Calculations on Mg24Zn7BeTe32 in P-43m with HSEsol yield a magnetic moment of 0.00 μB/atom.
With DFT (r2SCAN), we obtain for tetragonal Ag6SiO4(SO4) in I4_1/amd a volume of 13.6 Å³/atom. Experimentally, it has a volume of 13.75 Å³/atom (diffraction).
With hybrid DFT (HSE06), we obtain for La4Zn3O9 in C2/c a calculated band gap of 4.46 eV.
Calculations on trigonal YbAl2Ge2 in P-3m1 with DFT (r2SCAN) yield a volume of 20.8 Å³/atom. As measured, it has a volume of 21.34 Å³/atom (293 K, diffraction).
With r2SCAN+U, we obtain for MgZnNiMnTi4O12 in P1 a volume of 10.4 Å³/atom.
With hybrid DFT (HSE06), we obtain for monoclinic Ag16HfSn7Te16Se8 in Pm a calculated band gap of 0.64 eV.
With DFT (r2SCAN), we obtain for Mg3Mo2O9 in Pnma (no spin) a calculated least direct gap of 3.89 eV.
Calculations on monoclinic MnPdO4 in P2_1/c with hybrid DFT (HSE06) yield a calculated band gap of 1.52 eV.
Calculations on davemaoite (CaSiO3) in Pm-3m with DD-RSH-CAM yield a calculated band gap of 7.40 eV.
With DFT (r2SCAN), we obtain for a (01-18)-oriented rhombohedral Li2CuGa2 surface in R-3m a work function of 3.57 eV.
With DFT (r2SCAN), we obtain for tetragonal LiBeP in P4/nmm a bulk modulus of 64 GPa.
With r2SCANh, we obtain for Mg8HgCd3S12 in P1 a magnetic moment of 0.00 μB/atom.
With r2SCAN+U, we obtain for triclinic Fe15O16 in P1 a density of 5.50 g/cm³ and an energy above competing phases of 59 meV/atom.
Calculations on monoclinic SrSb2S4 in P2_1/c with r2SCAN+rVV10 yield a bulk modulus of 34 GPa.
Calculations on ZrSeS in P3m1 with HSE06+D3 yield a volume of 22.6 Å³/atom.
With r2SCAN+rVV10, we obtain for a (11-22)-oriented hexagonal Hf5AgSn3 surface in P6_3/mcm a work function of 4.14 eV.
With hybrid DFT (HSE06), we obtain for hexagonal Ge3Sb2O9 in P6_3/m a magnetic moment of 0.00 μB/atom.
Calculations on a (10-1)-oriented monoclinic Li2ZrO3 surface with r2SCAN+rVV10 yield a surface energy of 1.14 J/m2.
With hybrid DFT (HSE06), we obtain for triclinic CaAsP2 in P-1 a density of 3.47 g/cm³ and an energy above competing phases of 39 meV/atom.
Calculations on a (110)-oriented tetragonal V8Cr surface in I4/mmm with DFT (r2SCAN) yield a work function of 4.80 eV.
With r2SCAN+rVV10, we obtain for tetragonal Rb4HfSe4 in P4_2/nmc a density of 4.10 g/cm³, an energy above competing phases of -35 meV/atom and a cohesive energy of 3.81 eV/atom.
With r2SCAN+U, we obtain for monoclinic Cu2CoSiO5 in C2/m a largest atomic moment of 2.60 μB, a magnetisation of 0.00 T and a lead of parallel spins over the best other order of -10 meV per magnetic atom.
With DFT (r2SCAN), we obtain for monoclinic YC in C2/m a bulk modulus of 68 GPa.
With DFT (r2SCAN), we obtain for a dilute Zn solute in MoSi in P4/nmm a heat of solution of Zn on Si's site of 0.82 eV, a heat of solution of Zn on Si's site at saturation of 0.82 eV and a change of volume by one atom of Zn on Si's site of 1.7 Å³.